Computed values

compound & space group & functional & remark & mean atomic volume [Å3/atom] & experiment \\
\hline
orthorhombic ScGdO$_3$ & - & LAK & - & 12.8 & volume = 12.47 Å³/atom (diffraction) \\
rock-salt RbF & Fm-3m & AM05 & - & 23.0 & volume = 22.43 Å³/atom (diffraction) \\
monoclinic W$_{18}$O$_{49}$ & - & PET-OMATPES (a learned potential that was trained on r2SCAN), at its own relaxed structure and not DFT's & - & 13.3 & volume = 13.16 Å³/atom (diffraction) \\
MoAg$_2$I$_4$O$_{14}$ & C2/c, No. 15 & optB88-vdW & - & 14.7 & volume = 14.80 Å³/atom (293 K, diffraction) \\
B2 HfRu & Pm-3m & optB88-vdW & - & 17.0 & volume = 16.90 Å³/atom (diffraction) \\
chromium silicide Cr$_5$Si$_3$ & I4/mcm, No. 140 & PBE+D3 & - & 11.4 & volume = 12.18 Å³/atom (diffraction) \\
cobalt fluoride CoF$_2$ & P4$_2$/mnm, No. 136 & HSE06+D3 & D3 may have made this false & 11.6 & volume = 11.68 Å³/atom (293 K, diffraction) \\
HoRh & Pm-3m & LDA & - & 18.3 & volume = 19.44 Å³/atom (diffraction) \\
KBH$_4$ & P4$_2$/nmc, No. 137 & r2SCAN & - & 11.9 & volume = 12.01 Å³/atom (diffraction) \\
defect chalcopyrite Ga$_2$HgS$_4$ & - & r2SCAN+rVV10 & - & 22.4 & volume = 22.21 Å³/atom (diffraction) \\
rock-salt YbSe & - & r2SCAN & - & 24.8 & volume = 22.67 Å³/atom (diffraction) \\
P$_2$Se$_5$ & P2$_1$/c, No. 14 & PBE+D3 & - & 24.9 & volume = 26.97 Å³/atom (295 K, diffraction) \\